We ran MACE-MPA-0 (machine-learned potential) on Fe3Ta in Fm-3m and found that its shear modulus (Hill average) is 75.98 GPa, its Young's modulus (Hill average) is 202.0 GPa, its elastic constant C11 is 264.1 GPa, its elastic constant C12 is 163.6 GPa, its elastic constant C44 is 100.2 GPa and its Poisson's ratio (Hill average) is 0.329.
We ran MACE-MPA-0 (machine-learned potential) on KLaSi4 in Pmmm and found that its lowest optical phonon at the zone centre (negative if imaginary) is -93.02 cm⁻¹.
When Ge2SeTe in P3m1 is calculated with PET-OMat-S (machine-learned potential), the elastic constant C44 is 25.09 GPa, the Poisson's ratio (Hill average) is 0.246, the longitudinal speed of sound in a polycrystal is 3.270 km/s, the transverse speed of sound in a polycrystal is 1.898 km/s and the elastic Debye temperature is 211.4 K.
When CSi in Amm2 (+1% (001) biaxial strain) is calculated with Tersoff (force field), the energy relative to the unstrained cell is 2.483 meV/atom and the mean in-plane stress, positive in tension is 3.657 GPa.
When cubic perovskite HfO3Pb is calculated with LAK, the bulk modulus is 177 GPa. Experimentally, HfO3Pb (orthorhombic perovskite, Pbam) has a bulk modulus of 142 GPa.
We ran PBE on CdScS2Cl in P2/m (remark: doubtful: it includes the strain energy of another functional's geometry) and found that its formation energy is -1.08 eV per atom.
When Ag2CuSn in Pmm2 (uniaxial ε_[001] = +1%, ε⊥ = 0) is calculated with LDA, the density of states within about 0.2 eV of the Fermi level is 0.264 states/eV per atom.
When Al5Au4Sn3 in P-42m is calculated with PBEsol, the density of states within about 0.4 eV of the Fermi level is 0.313 states/eV per atom.
We ran WC on LuO3Sc in P3m1 and found that its formation energy is -3.65 eV per atom.
We ran PBE+D3 on CCaO3 in Pnma (+2.4% (001) biaxial strain, out-of-plane dimension fixed) (remark: doubtful) and found that its hole mass (harmonic mean over directions) is 2.916 m_e.
We ran PBEsol+D3(BJ) on kyawthuite (BiO4Sb) (shear strain of +1.2% between the [010] and [001] directions) and found that its energy relative to the unstrained cell is 0.553 meV/atom and its shear stress is 1.152 GPa.
When Ag3Ba2LaO7 in Pmmm is calculated with r²SCAN, the calculated band gap is 0.00 eV.
We ran rev-vdW-DF2 on Se2Te2TiW in P-6m2 (+0.5% (0001) biaxial strain) and found that its calculated band gap is 0.00 eV.
We ran MACE-MPA-0 (machine-learned potential) on N3NbTa2 in P-6m2 (-1.6% uniaxial deformation along [1-100]) and found that its energy relative to the unstrained cell is 4.616 meV/atom and its uniaxial stress, positive in tension is -8.398 GPa.
When CoTiO3 in R-3 (+1.5% biaxial strain in the (10-10) plane) is calculated with rigid-ion Morse (force field), the energy relative to the unstrained cell is 4.065 meV/atom and the mean in-plane stress, positive in tension is 3.979 GPa.
We ran PET-MAD-S 1.6 (machine-learned potential) on RuTi in P-6m2 and found that its volume is 15.0 Å³ per atom. Experimentally, RuTi (Pm-3m) has a volume of 14.42 Å³/atom (diffraction).
We ran MACE-MPA-0 (machine-learned potential) on GePtSSe in P4mm and found that its formation energy is -0.04 eV per atom.
When Sn4S5Se3 in P3m1 is calculated with HSE03, the calculated band gap is 0.77 eV. Measurements on SnS1.25Se0.75 (alloy, P-3m1) find an optical gap of 1.71 eV (300 K, piezoreflectance).
We ran PBE on NbCrCN in P3m1 (+1% biaxial strain in the (11-20) plane) and found that its density of states within about 0.2 eV of the Fermi level is 0.218 states/eV per atom, its energy relative to the unstrained cell is 3.908 meV/atom and its mean in-plane stress, positive in tension is 6.574 GPa.
When Hg4PbSeTe4 in R3m is calculated with r²SCAN, the density is 7.276 g/cm³, the mean distance to the nearest neighbour is 2.827 Å, the lattice constant a is 4.604 Å, the lattice constant c is 59.64 Å and the mean distance from the Hg site to its 4 nearest neighbours is 2.816 Å.
We ran LDA on CrMn2Si in Fm-3m and found that its calculated band gap is 0.00 eV.
We ran PBEsol on Ba2GaTaO6 in Fm-3m and found that its volume is 13.0 Å³ per atom.
We ran r²SCAN on C2Mo3P in R32 (+2% (0001) biaxial strain) and found that its calculated band gap is 0.00 eV.
We ran MACE-MPA-0 (machine-learned potential) on In2Ga3Sb5 in R3m and found that its elastic constant C44 is 18.45 GPa, its Poisson's ratio (Hill average) is 0.295, its Vickers hardness (empirical estimate) is 3.238 GPa, its longitudinal speed of sound in a polycrystal is 3.703 km/s, its transverse speed of sound in a polycrystal is 1.996 km/s and its elastic Debye temperature is 208.2 K.
We ran revPBE+D3(BJ) on Cs2O in R-3m (shear strain of +3% between the [0001] and [1-100] directions) (remark: doubtful: it relaxed to a cell whose proportions differ from the given one's by over 8%) and found that its calculated band gap is 1.05 eV. Experimentally, unstrained Cs2O (R-3m) has a band gap of 2.0 eV.
We ran PBEsol on GePb4 in R-3m and found that its bulk modulus is 34 GPa.
When In2CTe in R3m (+2% biaxial strain in the (0001) plane) is calculated with MACE-MPA-0 (machine-learned potential), the energy relative to the unstrained cell is 5.568 meV/atom and the mean in-plane stress, positive in tension is 1.717 GPa.
When N4TiZr3 in P4/mmm (+0.75% (001) biaxial strain) is calculated with PET-MAD-S 1.6 (machine-learned potential) (remark: without LO-TO splitting), the highest zone-center phonon is 593 cm⁻¹.
When AgInO4Sr2 in P4/mmm (lattice parameters set to Ba2AgInO4 values) is calculated with PBE, the lowest optical phonon at the zone centre (negative if imaginary) is -99.19 cm⁻¹.
When Sn2S3Se in Cm (at 3 GPa) is calculated with r2SCAN+D3(BJ), the hole mass (harmonic mean over directions) is 1.002 m_e.
When RbVF3 in Pm-3m is calculated with RPBE (remark: doubtful: it includes the strain energy of another functional's geometry), the formation energy is -2.51 eV per atom.
When SSeZn2 in P-4m2 (-1.5% (110) biaxial strain) is calculated with GLLB-SC, the calculated smallest direct gap is 2.643 eV.